Simulation summary

compound & space group & case & functional & remark & result & expt. \\
\hline
InTe & R3m & - & r2SCAN+D3(BJ) & - & ρ$_{calc}$ 5.596 g/cm³; mean nearest-neighbour (NN) spacing 2.814 angstrom; cell parameter a 4.319 angstrom; lattice parameter c 26.72 angstrom; avg. NN distance at the Te site (3 neighbors) 2.848 angstrom & InTe (I4/mcm): density = 6.29 g/cm³ (298 K) \\
LiNiGa$_{2}$ intermetallic & No. 225 & - & PBEsol & - & ρ$_{calc}$ 6.798 g/cm³; mean nearest-neighbour (NN) spacing 2.534 angstrom; cell parameter a 5.852 angstrom; avg. NN distance at the Ni site (8 neighbors) 2.534 angstrom & - \\
Bi2AsPO8 & C2 & - & PBE & - & ρ$_{calc}$ 6.055 g/cm³; mean nearest-neighbour (NN) spacing 1.739 angstrom; cell parameter a 8.366 angstrom; b lattice parameter 5.167 angstrom; lattice parameter c 8.308 angstrom; angle β between the conventional lattice vectors a and c 95.42 degrees & - \\
GaZnAlO4 & R3m & - & PBEsol & - & ρ$_{calc}$ 5.186 g/cm³; mean nearest-neighbour (NN) spacing 1.926 angstrom; cell parameter a 3.124 angstrom; lattice parameter c 25.70 angstrom; avg. NN distance at the Ga site (3 neighbors) 1.804 angstrom & - \\
NaLiB$_{2}$Br$_{8}$ & No. 38 & - & PBEsol & - & ρ$_{calc}$ 3.031 g/cm³; mean nearest-neighbour (NN) spacing 2.141 angstrom; cell parameter a 10.93 angstrom; b lattice parameter 10.31 angstrom; lattice parameter c 6.715 angstrom; d$_{avg}$ (Br site to first-shell neighbours) 2.025 angstrom & - \\
barium lead hafnium oxide Ba$_{2}$PbHfO$_{6}$ & No. 225 & - & PBEsol & - & ρ$_{calc}$ 8.435 g/cm³; mean nearest-neighbour (NN) spacing 2.247 angstrom; cell parameter a 8.414 angstrom; avg. NN distance at the Hf site (6 neighbors) 2.053 angstrom & - \\
TiWCoAl3 & Amm2 & - & PBEsol & - & ρ$_{calc}$ 7.280 g/cm³; mean nearest-neighbour (NN) spacing 2.648 angstrom; cell parameter a 3.885 angstrom; b lattice parameter 3.724 angstrom; lattice parameter c 11.71 angstrom; avg. NN distance at the W site (12 neighbors) 2.720 angstrom & - \\
L12 Ag$_{3}$In & - & - & PBE & - & ρ$_{calc}$ 9.592 g/cm³; mean nearest-neighbour (NN) spacing 2.994 angstrom; cell parameter a 4.234 angstrom; avg. NN distance at the Ag site (12 neighbors) 2.994 angstrom & a = 4.144 Å (diffraction) \\
Cd5STe4 & I4/mmm & - & PBE & - & ρ$_{calc}$ 6.661 g/cm³; mean nearest-neighbour (NN) spacing 2.885 angstrom; cell parameter a 4.240 angstrom; lattice parameter c 30.64 angstrom; avg. NN distance at the Cd site (6 neighbors) 3.026 angstrom & - \\
strontium tantalum tin oxide Sr$_{2}$TaSnO$_{6}$ & No. 123 & - & PBE & - & ρ$_{calc}$ 6.636 g/cm³; mean nearest-neighbour (NN) spacing 2.201 angstrom; cell parameter a 4.135 angstrom; lattice parameter c 8.358 angstrom; avg. NN distance at the Ta site (6 neighbors) 2.033 angstrom & - \\
lanthanum scandium aluminum oxide La$_{2}$ScAlO$_{6}$ & No. 123 & - & PBE & - & ρ$_{calc}$ 6.004 g/cm³; mean nearest-neighbour (NN) spacing 2.089 angstrom; cell parameter a 3.974 angstrom; lattice parameter c 7.807 angstrom; avg. NN distance at the La site (12 neighbors) 2.794 angstrom & - \\
Sn$_{3}$TiS$_{4}$Se$_{4}$ & No. 156 & - & PBE+D3(BJ) & - & ρ$_{calc}$ 5.096 g/cm³; mean nearest-neighbour (NN) spacing 2.595 angstrom; cell parameter a 3.685 angstrom; lattice parameter c 23.50 angstrom; avg. NN distance at the Sn site (6 neighbors) 2.638 angstrom & - \\
LuPdGa2 & Cmmm & - & PBE & - & ρ$_{calc}$ 9.100 g/cm³; mean nearest-neighbour (NN) spacing 2.641 angstrom; cell parameter a 4.159 angstrom; b lattice parameter 18.86 angstrom; lattice parameter c 3.916 angstrom; avg. NN distance at the Lu site (14 neighbors) 3.218 angstrom & - \\
cubic perovskite potassium tantalate & - & -2% biaxial strain in the (001) plane & PBE & - & ρ$_{calc}$ 7.035 g/cm³; mean nearest-neighbour (NN) spacing 2.149 angstrom; minimum distance from Ta to its nearest neighbors 1.974 angstrom; maximum distance from Ta to its first-shell neighbors 2.030 angstrom; ε$_{zz}$ (z normal to the (001) plane) 0.762 % & unstrained KTaO3 (cubic perovskite, Pm-3m): density = 7.012 g/cm³ \\
MnFePtPd & Pmmm & - & PBEsol & - & ρ$_{calc}$ 12.67 g/cm³; mean nearest-neighbour (NN) spacing 2.650 angstrom; cell parameter a 3.666 angstrom; b lattice parameter 3.828 angstrom; lattice parameter c 3.849 angstrom; avg. NN distance at the Pd site (12 neighbors) 2.674 angstrom & - \\
indium monosulfide (InS) & No. 225 & - & PBE & - & ρ$_{calc}$ 5.291 g/cm³; mean nearest-neighbour (NN) spacing 2.846 angstrom; cell parameter a 5.692 angstrom; avg. NN distance at the S site (6 neighbors) 2.846 angstrom & InS (Pnnm): density = 5.18 g/cm³ \\
Na$_{6}$NBi & No. 187 & - & PBEsol & - & ρ$_{calc}$ 3.109 g/cm³; mean nearest-neighbour (NN) spacing 2.698 angstrom; cell parameter a 5.059 angstrom; lattice parameter c 8.699 angstrom; avg. NN distance at the Bi site (5 neighbors) 2.953 angstrom & - \\
mercury selenide (HgSe) & No. 154 & - & PBE & doubtful & ρ$_{calc}$ 7.769 g/cm³; cell parameter a 4.556 angstrom & HgSe (zincblende, F-43m): density = 8.24 g/cm³ \\
Ga$_{3}$NPAs & No. 156 & - & PBE & - & ρ$_{calc}$ 4.879 g/cm³; mean nearest-neighbour (NN) spacing 2.198 angstrom; cell parameter a 3.744 angstrom; lattice parameter c 9.226 angstrom; d$_{avg}$ (Ga site to first-shell neighbours) 2.273 angstrom & - \\
Co2ZrSnH6 & Amm2 & spins alternating (100) planes & PBE & - & ρ$_{calc}$ 6.281 g/cm³; mean nearest-neighbour (NN) spacing 1.737 angstrom & - \\
TaSb$_{2}$PO$_{10}$ & No. 38 & - & PBEsol & - & ρ$_{calc}$ 4.964 g/cm³; mean nearest-neighbour (NN) spacing 1.779 angstrom; cell parameter a 6.742 angstrom; b lattice parameter 6.711 angstrom; lattice parameter c 9.100 angstrom; avg. NN distance at the P site (5 neighbors) 1.663 angstrom & - \\
L10 PtHg & - & - & PBEsol & - & ρ$_{calc}$ 19.03 g/cm³; mean nearest-neighbour (NN) spacing 2.869 angstrom; cell parameter a 2.975 angstrom; lattice parameter c 3.901 angstrom; avg. NN distance at the Pt site (12 neighbors) 2.904 angstrom & a = 2.971, c = 3.825 Å (diffraction) \\
Mg$_{2}$SnGeO$_{6}$ & No. 146 & - & PBE & - & ρ$_{calc}$ 5.137 g/cm³; mean nearest-neighbour (NN) spacing 1.978 angstrom; cell parameter a 5.180 angstrom; lattice parameter c 14.02 angstrom; d$_{avg}$ (Mg site to first-shell neighbours) 2.101 angstrom & - \\
hafnium tantalum nitride HfTaN$_{2}$ & No. 187 & - & PBEsol & - & ρ$_{calc}$ 14.82 g/cm³; mean nearest-neighbour (NN) spacing 2.205 angstrom; cell parameter a 3.016 angstrom; lattice parameter c 5.509 angstrom; avg. NN distance at the Ta site (6 neighbors) 2.190 angstrom & - \\